Calculated properties

Stillinger-Weber (force field) predicts that CdZn4Te4S (space group I-4) has an atomic volume of 27.5 Å³/atom.
LDA predicts that Ca₂O₃Zn (space group No. 71) has a directionally averaged hole effective mass (harmonic mean) of 1.698 mₑ.
DSH gives HfZrS3Se (space group Pm) (+2% uniaxial strain along [001], other dimensions held) a calculated minimum direct band gap of 1.956 eV.
PBEsol gives B20 AuBe (remark: doubtful: the k-mesh, or the interpolation on it, may be too coarse) a density of states within about 0.2 eV of the Fermi energy of 0.233 states/eV per atom.
r2SCAN+rVV10 predicts that AsBaRb (space group No. 216) has a calculated band-gap energy of 1.06 eV.
r2SCAN predicts that AuCuRb₂Se₂ (space group No. 12) has a lowest ω_opt(Γ) (< 0 if imaginary) of 25.76 1/cm, a direction-averaged optical dielectric constant of 4.434 and an isotropically averaged refractive index n(λ → ∞) of 2.106.
LDA gives F₃K₂Na (space group No. 139) a lowest ω_opt(Γ) (< 0 if imaginary) of 75.77 1/cm.
PBEsol gives YCrF6 (space group R-3) (-4.5% biaxial strain in the (0001) plane, other dimensions held) (remark: without LO-TO splitting) a highest-frequency Γ mode without LO–TO splitting of 623 1/cm.
N12 gives VNi2Ga (space group Fm-3m) (remark: without LO-TO splitting) a highest-frequency Γ mode without LO–TO splitting of 220 1/cm.
r2SCAN predicts that Al₃Ge₂RhY₃ (space group No. 189) has a crystallographic density D_x of 5.592 g/cm^3, an avg. NN distance r_NN of 2.744 angstrom, a unit-cell parameter a of 6.951 angstrom, a lattice constant c of 4.229 angstrom and an avg. NN distance at the Rh site (9 neighbors) of 2.720 angstrom.
r2SCAN gives Cs₃Pd₂RbTe₄ (space group No. 5) (at 4 GPa) a lowest ω_opt(Γ) (< 0 if imaginary) of 29.64 1/cm.
PBEsol gives Rh2CdLi3 (space group Cmmm) a lowest ω_opt(Γ) (< 0 if imaginary) of -109.5 1/cm.
BEEF-vdW predicts that AlNiPtTi (space group No. 216) (at 8 GPa) has a density of states within about 0.2 eV of the Fermi energy of 0.848 states/eV per atom and an average v_F of 2.890 10⁵ m/s.
PBEsol gives MoNiSi₂ (space group No. 129) a c33 of 321.7 GPa, a c44 of 136.9 GPa, a ν (Hill average) of 0.264, a speed of sound (longitudinal, polycrystalline) of 7.316 km/s, an aggregate shear-wave velocity V_S of 4.144 km/s and a θ_D^el of 586.5 K.
HSE06 gives CdSSeZn (space group No. 156) (-2.4% biaxial strain in the (0001) plane, other dimensions held) (remark: without LO-TO splitting) a highest-frequency Γ mode without LO–TO splitting of 347 1/cm.
HISS predicts that AgCd₂GaS₄ (space group No. 31) has an atomic volume of 23.3 Å³/atom. In the lab, AgCd2GaS4 (Pmn21) shows a volume of 23.30 Å³/atom (293 K, diffraction).
HSE06 predicts that As₃Ga₃InSb (space group No. 38) has a calculated band-gap energy of 0.58 eV.
mTASK gives LiNaO₄Te (space group No. 82) (+0.8% uniaxial strain along [110]) a calculated band-gap energy of 5.26 eV.
PBEsol gives Cu₂PdPt₅ (space group No. 139) a G_VRH of 83.37 GPa, a VRH Young's modulus of 225.1 GPa, a frequency of the highest optical mode at Γ in the computed cell of 243.3 1/cm, a ΔH_mix relative to Pd₃Cu (Pm3̄m) and Pt₃Cu (Pm3̄m) of -4.640 meV/atom, a ν (Hill average) of 0.350 and a speed of sound (longitudinal, polycrystalline) of 4.508 km/s.
optB88-vdW gives hexagonal MoP an atomic volume of 14.7 Å³/atom. Measurements on MoP (P-6m2) find a volume of 14.35 Å³/atom (diffraction).
HSE06 predicts that Ca₂CuO₄ (space group No. 139) has an atomic volume of 11.6 Å³/atom.
PBEsol gives OPb (space group No. 194) (on the lattice of BaO) a lowest ω_opt(Γ) (< 0 if imaginary) of -202.4 1/cm.
r2SCAN+D3(BJ) predicts that Au₃F₂H₄Li₃ (space group No. 8) has a calculated band-gap energy of 1.68 eV.
r2SCAN predicts that NbRuO4 (space group Cmmm) (remark: doubtful: the cells may be in different spin or electronic states, so their differences needn't come from the stated change) has a lowest ω_opt(Γ) (< 0 if imaginary) of -177.8 1/cm.
TASK gives B₇NP₆ (space group No. 146) an electron effective mass m* of 0.31 mₑ.
TM predicts that Cr₂MgO₅ (space group No. 63) has a density of states within about 0.4 eV of the Fermi energy of 0.292 states/eV per atom, a spin polarisation near the Fermi level of 99.27 % and a maximum site-projected spin moment of 1.946 μ_B.
SevenNet-0 (machine-learned potential) predicts that CdHg₂S₅Zn₂ (space group No. 160) has a bulk elastic modulus of 54 GPa.
HSE06 predicts that chalcopyrite AlAs₂Ga has a calculated band-gap energy of 2.11 eV.
HSE06 gives CsMgP (space group P4/nmm) a calculated band-gap energy of 2.01 eV.
r2SCAN+D3(BJ) predicts that AsCd₂HgI₃ (space group No. 6) (remark: doubtful) has a direction-averaged optical dielectric constant of 5.843 and an isotropically averaged refractive index n(λ → ∞) of 2.417.
r2SCAN predicts that C₅Si₄Sn (space group No. 160) has a ΔH_f of -0.02 eV atom⁻¹.
HSE06 predicts that Tl2PbI2Cl2 (space group Cm) has a ΔH_f of -0.95 eV atom⁻¹.